Calculated properties

PBE+U gives orthorhombic lithium tetrafluoronickelate(II) in Imma an a of 5.848 Å, a cell length b of 6.006 Å and a length of lattice vector c of 8.371 Å.
PBE+U gives orthorhombic Rb₂Fe₂As₂O₇ in Imm2 an a of 5.708 Å, a cell length b of 9.772 Å and a length of lattice vector c of 9.484 Å.
DFT (PBEsol) gives monoclinic FeTi₂S₄ in C2/m (+3% biaxial strain in the (001) plane) an a of 12.60 Å, a cell length b of 3.419 Å, a length of lattice vector c of 5.622 Å, a theoretical density of 4.344 g/cc, a ⟨d_NN⟩ of 2.312 Å and a d_min(S–first shell) of 2.236 Å. In the lab, FeTi2S4 (C2/m) shows a = 12.943, b = 3.437, c = 5.953 Å (powder, on the paper's own axes). In the lab, unstrained FeTi2S4 (heideite, C2/m) shows a density of 3.95 g/cm³.
r2SCAN meta-GGA predicts that monoclinic Ti₂CuAl₃ in Cm has an a of 9.040 Å, a cell length b of 3.826 Å, a length of lattice vector c of 5.597 Å, a theoretical density of 4.405 g/cc, a ⟨d_NN⟩ of 2.683 Å and a β (conventional cell) of 110.7 deg.